DFT results

| Compound | Symmetry | System | Theory | Remark | Result | experimental value |
|---|---|---|---|---|---|---|
| Ti<sub>2</sub>TaPd<sub>3</sub>Si<sub>3</sub> | #38 | - | DFT (r2SCAN) | - | V/N 15 Å3/atom | - |
| wurtzite zinc selenide | #186 | under biaxial strain of +1.5% in the (0001) plane | HSE06@PBE | - | computed lowest direct bandgap 2.322 eV | unstrained ZnSe (wurtzite, P63mc): band gap 2.8 eV (300 K, direct) |
| MoSiC<sub>2</sub> | #115 | - | WC | - | density of states within about 0.2 eV of the Fermi energy 0.669 states/eV per atom; average v<sub>F</sub> 3.913 10⁵ m/s | - |
| ZnAl6SiN8 | Pm | -1.5% biaxial strain in the (010) plane | DFT (PBE) | - | static dielectric constant 9 | - |
| Cd<sub>4</sub>S<sub>2</sub>SeTe | #156 | - | DFT (PBE) | - | isotropic shear modulus μ (Hill approximation) 14.60 GPa; Hill-averaged Young's modulus 39.52 GPa; elastic modulus C<sub>11</sub> 65.14 GPa; elastic modulus C<sub>12</sub> 37.84 GPa; elastic modulus C<sub>13</sub> 30.76 GPa; elastic modulus C<sub>33</sub> 76.48 GPa | - |
| SnSi3C2Ge2 | Cm | - | DFT (PBE) | - | V/N 17 Å3/atom | - |
| rutile-type silica | - | - | HSE06@PBE | - | computed lowest direct bandgap 6.946 eV | optical gap 8.75 eV (single crystal, 290 K, optical absorption threshold) |
| MnFeAs | #129 | under biaxial strain of +1% in the (001) plane | DFT (PBE) | - | magnetic moment 0.0 μ_B/atom | - |
| CoPd | Cmmm | -1% uniaxial strain along [001] | EAM (force field) | - | strain energy E<sub>s</sub> 0.332 meV atom⁻¹; uniaxial stress (+ tensile, − compressive) -0.788 GPa | - |
| TiW | #65 | under biaxial strain of -2% in the (001) plane | EAM (force field) | - | V/N 16 Å3/atom | - |
| C<sub>3</sub>Si | #115 | - | DFT (PBEsol) | without LO-TO splitting | highest phonon wavenumber at q = 0 (without LO–TO splitting) 1055 cm⁻¹ | - |
| TiSnS<sub>2</sub>Se<sub>2</sub> | #8 | under uniaxial strain of -3.6% in the [100] direction, other dimensions fixed | DFT (PBE) | - | strain energy E<sub>s</sub> 6.858 meV atom⁻¹; uniaxial stress (+ tensile, − compressive) -2.461 GPa | - |
| SrLuCuS3 | Cmcm | - | DFT (LDA) | - | computed lowest direct bandgap 1.355 eV | - |
| indium gallium aluminum nitride (InGaAl2N4) | Pm, No. 6 | -1.2% equibiaxial strain in (010) | DFT (PBEsol) | - | longest N bond length in the first coordination shell 2.142 Å; strain perpendicular to the (010) plane 0.893 % | - |
| Hf<sub>3</sub>Zr<sub>2</sub>N<sub>5</sub> | #71 | - | DFT (r2SCAN) | doubtful: it includes the strain energy of another functional's geometry | enthalpy of formation -2.0 eV/atom | - |
| SnPt2S2Te3Se | - | sheet | r²SCAN+rVV10 | doubtful | E<sub>vac</sub> − E<sub>VBM</sub> 5.6 eV | - |